Calculated properties

| crystal | symmetry | system | experiment | method | volume [Å³ per atom] |
|---|---|---|---|---|---|
| MnP-type IrSi | Pnma, No. 62 | - | volume 13.99 Å³/atom (diffraction) | PBEsol | 14.0 |
| AuAg₃ | Pmmn, No. 59 | -1.2% uniaxial strain along [010] | - | EAM (force field) | 16.8 |
| ZrSiGe2 | P-4m2 | - | - | PBEsol | 24.4 |
| Bi₃SbTe₆ | R3m, No. 160 | -0.5% biaxial strain in the (0001) plane | - | PET-MAD-S 1.6+D3(BJ) (machine-learned potential) | 34.3 |